Simulation summary

r2SCAN meta-GGA predicts that HfAg<sub>4</sub>Zn<sub>5</sub> (P4/mmm, No. 123) has a V/N of 15.9 A^3/atom.
r2SCAN meta-GGA gives CaRh<sub>5</sub>P<sub>2</sub> (Immm, No. 71) a V/N of 15.3 A^3/atom.
r²SCAN+rVV10 gives C<sub>12</sub>H<sub>12</sub>N<sub>2</sub>O<sub>7</sub> (P2<sub>1</sub>2<sub>1</sub>2, No. 18) a V/N of 9.1 A^3/atom. As measured, C12H12N2O7 (P21212) has a volume of 9.60 Å³/atom (296 K, diffraction).
r2SCAN meta-GGA predicts that Zr3CoNiPdAl3 (P-6) has a V/N of 16.4 A^3/atom.
r2SCAN meta-GGA gives BaHfGeO5 (C2/c) a V/N of 14.9 A^3/atom.
r²SCAN+rVV10 predicts that Bi-2212 (Sr<sub>2</sub>CaBi<sub>2</sub>Cu<sub>2</sub>O<sub>8</sub>) (I4/mmm, No. 139) has a V/N of 14.2 A^3/atom.
r2SCAN meta-GGA gives Ta6NiRh5 (Immm) a V/N of 15.3 A^3/atom.
r2SCAN meta-GGA predicts that WFe<sub>4</sub>Al (F-43m, No. 216) has a V/N of 12.6 A^3/atom.
r2SCAN meta-GGA gives HoBi<sub>2</sub>O<sub>4</sub>I (P4/mmm, No. 123) a V/N of 18.4 A^3/atom. In the lab, HoBi2O4I (P4/mmm) shows a volume of 18.15 Å³/atom (diffraction).
r2SCAN meta-GGA gives K2LiGaF6 (Fm-3m) a V/N of 12.4 A^3/atom.
r2SCAN meta-GGA predicts that La<sub>3</sub>ZnAl<sub>2</sub> (P-3m1, No. 164) has a V/N of 27.5 A^3/atom.
r²SCAN+rVV10 predicts that Ce3Pt3Bi4 (I-43d) has a V/N of 25.2 A^3/atom.
r2SCAN meta-GGA gives Y<sub>4</sub>Ni<sub>2</sub>AlGe<sub>4</sub> (C2/m, No. 12) a V/N of 19.3 A^3/atom.
r2SCAN meta-GGA gives CaPdAl<sub>6</sub> (P4/mmm, No. 123) a V/N of 19.3 A^3/atom.
r²SCAN+rVV10 gives NaAgBiCl<sub>5</sub> (C2/c, No. 15) a V/N of 27.5 A^3/atom.
r²SCAN+rVV10 gives C<sub>13</sub>H<sub>12</sub>O<sub>6</sub> (P2<sub>1</sub>, No. 4) a V/N of 8.8 A^3/atom.